We ran MACE-MPA-0+D3(BJ) (machine-learned potential) on Cu2HgSiSe4 (space group No. 82) (-2.4% biaxial strain in the (001) plane) and found that its volume is 22.2 Å³/atom.
We ran GFN1-xTB (tight binding) on CuAu-ordered Ga2AsP (space group No. 115) (+2% biaxial strain in the (001) plane) and found that its volume is 23.6 Å³/atom.
We ran SevenNet-0 (machine-learned potential) on Si4Ge3Sn (space group No. 25) and found that its volume is 23.1 Å³/atom.
We ran LAK on CuBiO2 (space group No. 71) and found that its volume is 17.4 Å³/atom.
We ran SevenNet-l3i5 (machine-learned potential) on Nb3W3C5 (space group Cm) and found that its volume is 11.8 Å³/atom.
We ran PBE+D3(BJ) on BiP2 (space group No. 11) and found that its volume is 21.5 Å³/atom.
We ran MS2 on α-tin (space group No. 227) and found that its volume is 34.7 Å³/atom. In experiments on it, the volume is 34.19 Å³/atom (diffraction).
When SiSn (space group Pmma) (-3.6% biaxial strain in the (100) plane) is calculated with DFT-PBEsol, the volume is 25.4 Å³/atom.
When TiPdSi (space group No. 216) is calculated with PBE+SOC, the volume is 16.9 Å³/atom.
When InSbSeTe2 (space group No. 12) is calculated with DFT (LDA), the volume is 28.6 Å³/atom.
We ran PW91 on CaCu5-type LaCo5 and found that its volume is 14.5 Å³/atom. Experimentally, it has a volume of 14.96 Å³/atom (diffraction).
We ran MACE-MPA-0 (machine-learned potential) on AgAl (space group No. 166) and found that its volume is 16.8 Å³/atom.
We ran DFT-PBE on In2Al2As2SbP (space group No. 6) (-1% biaxial strain in the (100) plane) and found that its volume is 26.9 Å³/atom.
We ran PET-MAD-S 1.6 (machine-learned potential) on quartz (silica) (space group No. 154) (-0.75% biaxial strain in the (11-20) plane) and found that its volume is 12.5 Å³/atom. When unstrained SiO2 (P3221) is measured, the volume is 12.56 Å³/atom (diffraction).
We ran SevenNet-0 (machine-learned potential) on MoCo9 (space group P-6m2) (+1.6% biaxial strain in the (0001) plane) and found that its volume is 11.9 Å³/atom.
When Al3In2As3Sb2 (space group Cm) is calculated with DFT-PBE, the volume is 28.6 Å³/atom.
When Hf3NbS8 (space group No. 10) (+3% uniaxial strain along [010]) is calculated with r2SCAN+D3(BJ), the volume is 21.8 Å³/atom.
When ST12 carbon is calculated with DFT (r2SCAN), the volume is 5.6 Å³/atom. As measured, C (Fd-3m) has a volume of 5.67 Å³/atom (diffraction).
We ran PBE+D3(BJ) on HfMoS4 (space group No. 187) and found that its volume is 19.2 Å³/atom.
We ran r2SCAN+rVV10 on Ca2BiTaO6 (space group No. 14) (at 16 GPa) and found that its volume is 12.4 Å³/atom.
When TiMo2Si2C5 (space group No. 160) (+3% uniaxial strain along [1-100]) is calculated with DFT-PBE, the volume is 12.1 Å³/atom.
We ran DFT-PBEsol on Si7Ge (space group No. 215) and found that its volume is 20.4 Å³/atom.
We ran DFT-PBE on Re3Ga (space group Cmcm) (at 6 GPa) and found that its volume is 14.8 Å³/atom.
We ran GFN1-xTB (tight binding) on Zr3SnS8 (space group Imm2) (remark: doubtful: it relaxed to a cell whose proportions differ from the given one's by over 8%) and found that its volume is 19.6 Å³/atom.